How well do first-principles methods describe Sr3NiIrO6 (R-3c)?

Lattice constant a
- calculated, PBE+U: 9.673 Å
- calculated, r²SCAN: 9.611 Å
- calculated, GGA-PBEsol: 9.472 Å
- experiment: 9.619 Å (powder X-ray diffraction)
- experiment: 9.578 Å (K4CdCl6 type)
- experiment: 9.61 Å (rhombohedral chain structure (K4CdCl6-type), 100 K, hexagonal setting, neutron powder diffraction)
- experiment: 9.609 Å (rhombohedral K4CdCl6-type spin chain, powder, 2 K, hexagonal setting, neutron diffraction)

Lattice constant c
- calculated, PBE+U: 11.31 Å
- calculated, r²SCAN: 11.06 Å
- calculated, GGA-PBEsol: 11.23 Å
- experiment: 11.132 Å (K4CdCl6 type)
- experiment: 11.2 Å (powder X-ray diffraction)
- experiment: 11.168 Å (rhombohedral K4CdCl6-type spin chain, powder, 2 K, hexagonal setting, neutron diffraction)